DFT results

Crystal & Symmetry & System & Functional & Remark & Result & experiment \\
\hline
calcium cobalt platinum oxide (Ca₇CoPt₂O₁₂) & C2 & - & r2SCAN & - & largest single-site spin moment (m_max) 2.640 Bohr magnetons & - \\
intermetallic Ca₂La & Fd-3m & - & PET-OMAD-S (machine-learned potential) & - & isotropic shear modulus μ (Hill approximation) 48.87 GPa; polycrystalline Young's modulus (Hill) 108.5 GPa; elastic tensor component C11 122.8 GPa; elastic tensor component C12 8.17 GPa; elastic tensor component C44 43.92 GPa; Poisson's ratio (Voigt–Reuss–Hill average) 0.110 & - \\
yttrium scandium gallium nitride (YScGaN₃) & P3m1 & biaxial ε_∥ = -1%, (0001) plane & PET-OMAD-S (machine-learned potential) & - & elastic strain energy 3.126 meV/atom; mean in-plane normal stress in the tension-positive convention -4.391 GPa & - \\
Ti2InN & P63/mmc & -1.5% uniaxial strain along [11-20] & r2SCAN & - & average volume per atom 14.2 Å³/atom & - \\
gallium aluminum nitride (Ga₅AlN₆) & P31m & biaxial ε_∥ = +4.5%, (0001) plane & GFN1-xTB (tight binding) & - & average volume per atom 13.7 Å³/atom & - \\
Au2AlSn & P-6m2 & - & revPBE & - & min. optical phonon freq. at Γ (imag. as negative) 44.78 cm^-1 & - \\
Ag2CuIn & I-4m2 & - & MACE-MPA-0 (machine-learned potential) & - & elastic tensor component C44 32.09 GPa; Poisson's ratio (Voigt–Reuss–Hill average) 0.396 & - \\
intermetallic PdAl & Pm-3m & in the PdIn lattice & PBEsol & - & electronic density of states near the Fermi level (within about 0.2 eV) 0.371 states/eV per atom; ⟨v_F⟩ 9.225 10⁵ m/s & - \\
SnGe₅Te₃Se₃ & - & two-dimensional structure & PBE & - & electron effective mass 0.11 m_0 & - \\
intermetallic Au₄CoIn₂Sn & Pmm2 & - & r2SCAN & - & electronic density of states near the Fermi level (within about 0.2 eV) 0.905 states/eV per atom; spin polarisation in the vicinity of the Fermi level -64.57 %; largest single-site spin moment (m_max) 2.109 Bohr magnetons & - \\
Pb₂SeTe & R-3m & - & B3LYP & - & theoretical smallest direct gap 1.602 eV & PbSe0.5Te0.5 (alloy, Fm-3m): band gap 0.3 eV (300 K, optical gap) \\
Ba2SrTi3O9 & P4/mmm & - & LDA & - & theoretical smallest direct gap 1.927 eV & - \\
InGaScAlO6 & R3 & - & mBJ & - & theoretical energy band gap 5.03 eV & - \\
ZrS2 & - & sheet & PBE & - & theoretical energy band gap 1.17 eV & - \\
strontium orthoplumbate & Pbam & - & r2SCAN & - & a 6.183 Å; b-axis lattice constant 10.14 Å; c-axis lattice parameter 3.522 Å; D_calc 6.715 g/cc; nearest-neighbor distance averaged over all atoms 2.289 Å & a = 6.159, b = 10.078, c = 3.502 Å (orthorhombic Pbam, single crystal, single-crystal X-ray diffraction, on the paper's own axes) \\
indium gallium aluminum nitride (InGaAl₃N₅) & R3m & biaxial ε_∥ = +1%, (0001) plane & r2SCAN & - & theoretical smallest direct gap 1.633 eV & - \\
CoPdNi2 & Pmm2 & +2.4% biaxial strain in the (010) plane, other dimensions held & PBE & - & electronic density of states near the Fermi level (within about 0.2 eV) 1.465 states/eV per atom; ⟨v_F⟩ 2.030 10⁵ m/s; spin polarisation in the vicinity of the Fermi level -79.68 %; largest single-site spin moment (m_max) 1.850 Bohr magnetons & - \\
tin magnesium oxide (SnMgO₂) & - & two-dimensional structure, +2% equibiaxial in-plane strain & r2SCAN & - & ionization energy 5.40 eV & - \\
lithium strontium gallium phosphide (LiSrGaP₂) & I-4m2 & - & WC & - & min. optical phonon freq. at Γ (imag. as negative) 82.29 cm^-1 & - \\
intermetallic HfCd₂ & P6₃/mmc & biaxial ε_∥ = -1%, (0001) plane & PBEsol & - & theoretical energy band gap 0.00 eV & - \\
indium gallium phosphide (In₃GaP₄) & Amm2 & in the In₃GaAs₄ lattice & PET-OMat-S (machine-learned potential) & - & isotropic shear modulus μ (Hill approximation) 30.20 GPa; polycrystalline Young's modulus (Hill) 68.79 GPa; Poisson's ratio (Voigt–Reuss–Hill average) 0.139; longitudinal wave velocity of the polycrystalline aggregate 4.263 km/s; S-wave velocity of the polycrystalline material 2.760 km/s; Debye temperature from elastic wave velocities 296.3 K & - \\
tungsten(VI) oxide & Pm-3m & biaxial ε_∥ = -1%, (001) plane & GW (G0W0 from PBE) & - & theoretical smallest direct gap 2.001 eV & unstrained WO3 (P21/c): smallest direct gap 3.5 eV (direct optical gap, photoelectrochemical) \\
strontium hafnium telluride (SrHfTe₆) & - & two-dimensional structure & PBEsol & doubtful & work function 4.28 eV & - \\
niobium vanadium oxide (Nb₂VO₆) & P4₂/mnm & - & PBE+U & - & average volume per atom 12.1 Å³/atom & - \\